DFT results

Calculations on Ta2NbCN2 (Cm) with SG4 yield a volume of 10.8 Å³ per atom.
Calculations on TiNb2CoIr2Al6 (Cmmm) with DFT-HSE06 yield a volume of 14.5 Å³ per atom.
Calculations on As$_2$CuMgY (Cm, monoclinic) with r2SCAN+D3(BJ)-ATM yield a volume of 20.3 Å³ per atom.
With PET-OMAD-S (machine-learned potential), we obtain for cubic F$_2$Hg a volume of 14.1 Å³ per atom. Experiment gives it a volume of 14.17 Å³/atom (diffraction).